| Formula | Symmetry | System | Functional | Remark | Result | experiment |
|---|---|---|---|---|---|---|
| tetragonal ZrAgGa$_2$ | P4/mmm | pressurized to 3 GPa | r²SCAN+SOC | - | density of states within about 0.2 eV of the Fermi level 0.325 states/eV per atom; mean Fermi velocity 6.842 10⁵ m/s | - |
| orthorhombic In$_2$Ga$_3$BSb$_6$ | Pmm2 | - | PET-OMat-S (machine-learned potential) | without LO-TO splitting | highest zone-center phonon frequency 443 cm-1 | - |
| orthorhombic K$_3$AgO$_2$ | Ibam | - | DFT (r2SCAN) | - | calculated band gap 2.24 eV | - |
| BN | Fmm2 | +1% biaxial strain in the (010) plane | DD-PBE0 | - | calculated smallest direct gap 6.483 eV | BN (hexagonal (h-BN), P63/mmc): smallest direct gap 6.45 eV (film, doped, 300 K, photocurrent excitation spectroscopy) |
| orthorhombic HfTa$_2$WC$_4$ | Pmm2 | - | DFT (PBEsol) | - | density of states within about 0.2 eV of the Fermi level 0.301 states/eV per atom; shear modulus (Hill average) 218.7 GPa; Young's modulus (Hill average) 537.3 GPa; Poisson's ratio (Hill average) 0.228; longitudinal speed of sound in a polycrystal 6.531 km/s; transverse speed of sound in a polycrystal 3.875 km/s | - |
| orthorhombic SiGe | Amm2 | - | PET-OMat-S (machine-learned potential) | - | lowest optical phonon at the zone centre (negative if imaginary) 67.57 cm⁻¹ | - |
| tetragonal MgPtCu$_2$ | P4/mmm | - | PET-OMat-S (machine-learned potential) | - | volume 14.0 Å³/atom | - |
| HfCoNiSi3 | R3m | -1% biaxial strain in the (0001) plane | PET-OMAD-S (machine-learned potential) | without LO-TO splitting | highest zone-center phonon frequency 352 cm-1 | - |